DFT results

Q: What does SevenNet-0+D3(BJ) (machine-learned potential) give for Pb$_{2}$HfTiO$_{6}$ [P2$_{1}$/c] (remark: without LO-TO splitting)?
A: The top optical phonon is 797 cm⁻¹.

Task: estimate the BLYP result for MnBO$_{3}$ [R$\bar{3}$].
Answer: largest spin moment on one atom 4.139 μB

Q: What does GGA-PBE give for a free-standing 2D crystal of AgBiCl$_{4}$ (remark: doubtful)?
A: The hole mass (harmonic mean over directions) is 1.401 m_e.

Task: estimate the GGA-PBE result for TbNi₄Pb₆ [I4̄2m, no. 121].
Answer: volume 22 Å³ per atom

In experiments on AgI (wurtzite, P63mc), the shear modulus is 4.39 GPa (298 K, Hill average of measured single-crystal constants, ultrasonic pulse). In experiments on AgI (β, P63mc), the Young's modulus is 12 GPa.
Q: What does GGA-PBEsol give for NaCl-type silver iodide?
A: The shear modulus (Hill average) is 14.01 GPa, the Young's modulus (Hill average) is 38.24 GPa, the elastic constant C11 is 74.11 GPa, the elastic constant C12 is 33.54 GPa and the elastic constant C44 is 10.90 GPa.

Q: What does HSE06@PBE give for thortveitite-type yttrium disilicate (+1.6% (100) biaxial strain)?
A: The theoretical smallest direct gap is 6.523 eV.

Task: estimate the LDA result for SnGeO$_{2}$ [P4/nmm].
Answer: volume 15 Å³ per atom

As measured, BP (F-43m) has a Poisson's ratio of 0.19.
Q: What does r2SCAN+rVV10 give for BP [R3m]?
A: The elastic constant C33 is 24.00 GPa, the elastic constant C44 is 5.17 GPa and the Poisson's ratio (Hill average) is 0.228.

When Ni (fcc, Fm-3m) is measured, the ordered moment is 0.6 μB (for Ni, 0 K, neutron diffraction).
Q: What does GGA-PBE give for hcp nickel [P6$_{3}$/mmc]?
A: The density of states within about 0.2 eV of the Fermi level is 2.088 states/eV per atom, the mean Fermi velocity is 1.907 10⁵ m/s, the spin polarisation near the Fermi level is -83.39 % and the largest spin moment on one atom is 0.620 μB.

Q: What does rigid-ion Morse (force field) give for TiSi$_{2}$O$_{6}$ [C222] (P = 6 GPa)?
A: The volume is 15 Å³ per atom.

Task: estimate the RPBE result for PdAg$_{5}$Sn$_{2}$ [Pmm2].
Answer: density of states within about 0.2 eV of the Fermi level 0.295 states/eV per atom

Q: What does GGA-PBE give for PbCaZr$_{2}$O$_{6}$ [P4/mmm]?
A: The energy of formation is -2.8 eV per atom.

As measured, HfSiO4 (I41/a) has a = 4.719, c = 10.433 Å (scheelite type).
Task: estimate the GGA-PBE result for scheelite-type hafnium silicate (remark: doubtful).
Answer: lattice constant c 10.52 Å and mean distance from the Hf site to its 8 nearest neighbours 2.202 Å

Experimentally, Bi2Te3 (tetradymite, R-3m) has an electron mass of 0.58 m_e (density-of-states).
Task: estimate the SCAN result for Bi2Te3 [Pnma].
Answer: mean electron mass 0.19 electron masses

Task: estimate the rev-vdW-DF2 result for Ge$_{4}$SSe$_{3}$ [Pm].
Answer: energy of formation -0.3 eV per atom

Task: estimate the LDA result for zinc-blende SiGe [F-43m].
Answer: shear modulus (Hill average) 62.52 GPa, Young's modulus (Hill average) 150.9 GPa, energy relative to the Pmma structure 8.95 meV/atom, Poisson's ratio (Hill average) 0.207 and Vickers hardness (empirical estimate) 9.440 GPa

Measurements on unstrained SiC (3C, F-43m) find a density of 3.21 g/cm³.
Q: What does LDA give for 3C-SiC [F-43m] (-2.4% uniaxial strain along [001])?
A: The density is 3.322 g/cm³, the mean distance to the nearest neighbour is 1.868 Å, the shortest distance from Si to its first shell of neighbours is 1.868 Å, the longest distance from Si to its first shell of neighbours is 1.868 Å and the mean transverse strain is 0.664 %.

Task: estimate the GGA-PBEsol result for V2CN [P4/mmm].
Answer: volume 9 Å³ per atom

Task: estimate the HSE06@PBE result for Zr$_{2}$O$_{3}$S [Pmm2] (+2% (001) biaxial strain).
Answer: theoretical smallest direct gap 3.233 eV

Task: estimate the MACE-MPA-0 (machine-learned potential) result for Ca$_{2}$CoO$_{2}$Cl$_{2}$ [I4/mmm].
Answer: lowest optical phonon at the zone centre (negative if imaginary) 93.87 cm⁻¹

Q: What does GGA-PBE give for a free-standing 2D crystal of BiSbS$_{3}$ (ε$_{biax}$ = +1.6% in plane) (remark: doubtful)?
A: The ionization potential is 6.3 eV.

Task: estimate the PET-MAD-S 1.6 (machine-learned potential) result for Ir$_{2}$Au$_{2}$Ga$_{3}$Al$_{3}$ [Pm].
Answer: energy of formation -0.5 eV per atom

Experiment gives LiPb (Pm-3m) a volume of 21.84 Å³/atom (diffraction).
Task: estimate the revPBE+D3(BJ) result for β-LiPb.
Answer: volume 21 Å³ per atom

Task: estimate the GGA-PBEsol result for hcp Sc [P63/mmc].
Answer: density of states within about 0.2 eV of the Fermi level 1.937 states/eV per atom and mean Fermi velocity 2.369 10⁵ m/s